| formula | symmetry | system | functional | theoretical bandgap energy [eV] | measured |
|---|---|---|---|---|---|
| RaIn2H6 | R3m | - | N12 | 2.1 | - |
| ferroelectric sodium nitrite | - | at a pressure of 5 GPa | AM05 | 2.2 | NaNO2 (Imm2) at ambient pressure: optical gap = 3.22 eV (77 K, optical absorption onset) |
| CoAuBi3 | P21/m | -1% biaxial strain in the (001) plane | HISS+SOC | 0.0 | - |
| MgNiCuZn | F-43m, cubic | at a pressure of 5 GPa | DFT-PBEsol | 0.0 | - |
| ZnHgGe2O6 | R3, rhombohedral | - | HSE12+SOC | 3.0 | - |
| LaFeSi2 | C2/m, monoclinic | - | DFT-HSE06 | 0.0 | - |
| GeS2 (germanium disulfide) | Pna21, orthorhombic | - | DD-PBE0 | 3.7 | GeS2 (amorphous): optical gap = 3.07 eV |
| LaNiBi | F-43m, cubic | +1.2% [001]/[110] shear strain | AM05 | 0.4 | - |
| Ga3NAs2 | I-4m2, tetragonal | - | DFT-PBEsol | 0.0 | - |
| Ta3B4 | Immm | - | AM05 | 0.0 | - |
| K2Al2Se3Te | C2, monoclinic | - | DFT-HSE06 | 3.5 | - |
| AlB3N4 | P-43m, cubic | - | CAM-B3LYP | 8.4 | - |